Simulation summary

According to PBE, Ga$_2$Al$_3$ (#12) ((001) biaxial strain, ε = -1.2%) has a DOS within ~0.2 eV of E$_F$ of 0.405 states/eV per atom and an average in-plane stress (tensile positive) of -0.924 GPa.
At the LDA level, Fe$_3$Co (#65) (+0.75% [001] uniaxial strain) shows a DOS within ~0.2 eV of E$_F$ of 1.331 states/eV per atom, a ⟨v$_F$⟩ of 2.745 10⁵ m/s, a spin polarization around the Fermi energy of -6.58 %, a max. atomic spin moment m$_s$ of 2.137 μ_B, a total energy per atom referenced to zero strain of 0.372 meV per atom and a uniaxial normal stress (compression negative) of 1.996 GPa.
According to PBE, a two-dimensional crystal of MoSnS$_4$ has a DOS within ~0.2 eV of E$_F$ of 0.395 states/eV per atom.
At the r²SCAN level, Ti$_2$Zr$_2$MoC$_5$ (#160) shows a DOS within ~0.2 eV of E$_F$ of 0.220 states/eV per atom.
At the WC level, stannite copper manganese tin sulfide shows a DOS within ~0.2 eV of E$_F$ of 0.107 states/eV per atom, a spin polarization around the Fermi energy of 16.83 % and a max. atomic spin moment m$_s$ of 4.242 μ_B. When it is measured, the ordered moment is 4.28 μB (single crystal, for Mn, 2 K, single-crystal neutron diffraction).
According to PBE+D4, InBNSb (#156) has a DOS within ~0.2 eV of E$_F$ of 0.134 states/eV per atom.
According to r²SCAN+D3(BJ), AuCuSn$_2$ (#164) (+3.6% [0001] uniaxial strain) has a DOS within ~0.2 eV of E$_F$ of 0.313 states/eV per atom and a ⟨v$_F$⟩ of 11.89 10⁵ m/s.
At the PBE level, AgCuAl (#44) (+2% [001] uniaxial strain) shows a DOS within ~0.2 eV of E$_F$ of 0.238 states/eV per atom, a ⟨v$_F$⟩ of 10.92 10⁵ m/s, a total energy per atom referenced to zero strain of 0.510 meV per atom and a uniaxial normal stress (compression negative) of 0.819 GPa.
According to PBEsol, VSi$_3$C$_4$ (#156) (keeping the NbSi$_3$C$_4$ lattice) has a DOS within ~0.2 eV of E$_F$ of 0.273 states/eV per atom, a spin polarization around the Fermi energy of -23.28 % and a max. atomic spin moment m$_s$ of 0.539 μ_B.
At the MS2 level, ZrTi$_3$Si$_4$ (#6) shows a DOS within ~0.2 eV of E$_F$ of 0.280 states/eV per atom.
At the TPSS level, MoSb2 (Pnnm) shows a DOS within ~0.2 eV of E$_F$ of 0.784 states/eV per atom.
According to rev-vdW-DF2, TaMoSe$_4$ (#187) ([11-20] axis strained by +3%, remaining dimensions unchanged) has a DOS within ~0.2 eV of E$_F$ of 0.441 states/eV per atom.